According to PBEsol, NaLiHSiB3O8 (space group P21/c) has a lattice constant a of 6.759 Å, a lattice constant b of 13.871 Å, a lattice constant c of 7.704 Å and a cell angle β of 124.45 degrees. According to HSEsol, C15 LuFe₂ has a lattice constant a of 7.325 Å. Experimentally, it has a = 7.217 Å. At the PBE level, Ba₂InSbSe₅ (space group Cmc2₁, no. 36) shows a lattice constant a of 4.340 Å, a lattice constant b of 19.343 Å and a lattice constant c of 13.302 Å. In experiments on it, a = 4.305, b = 18.968, c = 13.034 Å (153 K, diffraction, on the paper's own axes). According to revPBE, Tl₄CdI₆ (space group P4/mnc, no. 128) (remark: it relaxed far from the starting structure) has a lattice constant a of 10.084 Å and a lattice constant c of 10.384 Å. As measured, it has a = 9.229, c = 9.605 Å (293 K, diffraction). According to PBEsol, W₁₈O₄₉ (space group P2/m, no. 10) has a lattice constant a of 14.049 Å, a lattice constant b of 3.787 Å, a lattice constant c of 17.709 Å and a cell angle β of 110.61 degrees. When it is measured, a = 18.334, b = 3.786, c = 14.044 Å (diffraction structure determination, on the paper's own axes). According to r²SCAN0, NaBa₂Cu₃S₅ (space group C2/m, no. 12) has a lattice constant a of 16.565 Å, a lattice constant b of 5.536 Å, a lattice constant c of 10.388 Å and a cell angle β of 98.49 degrees. At the RPBE level, 2H-ZnS shows a lattice constant a of 3.895 Å and a lattice constant c of 6.379 Å. Experimentally, it has a = 3.823, c = 6.256 Å (wurtzite). According to revPBE+D3, Cr (space group Im3̄m, no. 229) has a lattice constant a of 2.823 Å. Experiment gives it a = 2.885 Å (293 K, X-ray diffraction).